Simulation summary

In experiments on TaS2 (Fmm2), the volume is 35.06 Å³/atom (diffraction). According to LDA, 3R-TaS2 in R3m, #160 has a volume of 18.3 Å³/atom.
According to r²SCAN, gamma TiAl has a volume of 16.1 Å³/atom.
Measurements on C (R-3m) find a volume of 8.74 Å³/atom (diffraction). At the LDA level, rhombohedral graphite (C) (remark: doubtful: it relaxed to a cell whose proportions differ from the given one's by over 8%) shows a volume of 8.0 Å³/atom.
According to vdW-DF, BaCdAu2Zn in F222 has a volume of 27.0 Å³/atom.
At the HSE06+D3(BJ) level, AuN2Te in P-1, #2 shows a volume of 25.6 Å³/atom.
At the PET-OMat-S (machine-learned potential) level, TiCrN in P4/nmm, #129 shows a volume of 10.5 Å³/atom.
At the PBEsol level, Ag2Ga2GeO6 in C2/m, #12 (under an applied pressure of 3 GPa) shows a volume of 12.3 Å³/atom.
At the LDA level, Ga2AlN3 in P31m, #157 shows a volume of 10.8 Å³/atom.
At the optPBE-vdW level, In3AlSbAs3 in Amm2, #38 shows a volume of 30.0 Å³/atom.
According to r²SCAN, Na3LiCl4 in Imm2, #44 has a volume of 25.1 Å³/atom.
At the HSE06 level, MgPb3Sn2Te6 in P3m1 shows a volume of 32.3 Å³/atom.
According to rVV10, As2OSe2 in C2/m, #12 has a volume of 21.9 Å³/atom.